According to GGA-PBEsol, Sr2Ag3 (Immm, orthorhombic) has a near-Fermi-level density of states (DOS, window half-width ≈ 0.2 eV) of 0.498 states/eV per atom, a shear modulus (VRH average) of 15.65 GPa, an E_Hill of 42.05 GPa, a direction-averaged Drude plasma frequency of 3.997 eV, a (ρλ)_avg over directions of 19.45 10⁻¹⁶ Ω m² and a ν (Hill average) of 0.344.
At the SCAN level, molybdenum triboride (R-3m, rhombohedral) (+0.8% (0001) biaxial strain) shows a near-Fermi-level density of states (DOS, window half-width ≈ 0.2 eV) of 0.107 states/eV per atom.
According to GGA-PBEsol, Pt4Pd3Si (I4/mmm, tetragonal) has a near-Fermi-level density of states (DOS, window half-width ≈ 0.2 eV) of 1.000 states/eV per atom, a shear modulus (VRH average) of 57.47 GPa, an E_Hill of 159.9 GPa, a C11 of 283.3 GPa, a C12 of 235.4 GPa and a C13 of 216.9 GPa.
According to revTPSS, Mg2NiAu3 (R-3m) has a near-Fermi-level density of states (DOS, window half-width ≈ 0.2 eV) of 0.520 states/eV per atom.
According to HSE, ordered TiVGe0.5Si0.5 (P4mm, tetragonal) has a near-Fermi-level density of states (DOS, window half-width ≈ 0.2 eV) of 0.400 states/eV per atom.
According to WC, Pt6CdAg3 (Pm, monoclinic) (+2.25% (010) biaxial strain) has a near-Fermi-level density of states (DOS, window half-width ≈ 0.2 eV) of 0.654 states/eV per atom.
According to optB88-vdW, AuMg4 (I4/mmm, tetragonal) has a near-Fermi-level density of states (DOS, window half-width ≈ 0.2 eV) of 0.353 states/eV per atom.
At the GGA-PBEsol level, ScRhCuAu (Pmmm, orthorhombic) shows a near-Fermi-level density of states (DOS, window half-width ≈ 0.2 eV) of 0.136 states/eV per atom, a shear modulus (VRH average) of 71.89 GPa, an E_Hill of 188.7 GPa, a direction-averaged Drude plasma frequency of 3.129 eV, a (ρλ)_avg over directions of 35.34 10⁻¹⁶ Ω m² and a ν (Hill average) of 0.312.
According to GGA-PBEsol, GaAlAsBi (P3m1, trigonal) (lattice parameters set to GaAlAsSb values) has a near-Fermi-level density of states (DOS, window half-width ≈ 0.2 eV) of 0.054 states/eV per atom.
According to LDA, Hf2VRu (P4/mmm, tetragonal) (remark: not the ground state) has a near-Fermi-level density of states (DOS, window half-width ≈ 0.2 eV) of 1.323 states/eV per atom, an average Fermi velocity of 3.526 10⁵ m/s, a largest on-site spin moment of 0.000 μB and a spin polarization near the Fermi level of -13.35 %.
According to r2SCAN+SOC, PtPdAgGa (P4mm) (on the lattice of PtPdAgAl) has a near-Fermi-level density of states (DOS, window half-width ≈ 0.2 eV) of 0.254 states/eV per atom and an average Fermi velocity of 9.380 10⁵ m/s.
According to LDA, Mo3Rh (Pm-3n, cubic) has a near-Fermi-level density of states (DOS, window half-width ≈ 0.2 eV) of 1.300 states/eV per atom.
At the r²SCAN level, hcp titanium shows a near-Fermi-level density of states (DOS, window half-width ≈ 0.2 eV) of 0.934 states/eV per atom, an average Fermi velocity of 3.111 10⁵ m/s, a direction-averaged Drude plasma frequency of 3.904 eV, a bare in-plane plasma frequency ωp,ab of 3.840 eV, a free-carrier plasma energy in the c direction of 4.029 eV and a (ρλ)_avg over directions of 12.09 10⁻¹⁶ Ω m². In experiments on it, the plasma energy is 2.52 eV (Drude fit by eye to infrared optical constants).
At the BLYP level, Mg6AlSn (Amm2) shows a near-Fermi-level density of states (DOS, window half-width ≈ 0.2 eV) of 0.374 states/eV per atom.
At the GGA-PBEsol level, Y2RhGe (Amm2, orthorhombic) (lattice parameters set to Y2AuGe values) shows a near-Fermi-level density of states (DOS, window half-width ≈ 0.2 eV) of 0.806 states/eV per atom and an average Fermi velocity of 2.918 10⁵ m/s.
According to LDA (VWN), WPd3 (I4/mmm, tetragonal) (lattice parameters set to NbPd3 values) has a near-Fermi-level density of states (DOS, window half-width ≈ 0.2 eV) of 0.715 states/eV per atom and an average Fermi velocity of 3.671 10⁵ m/s.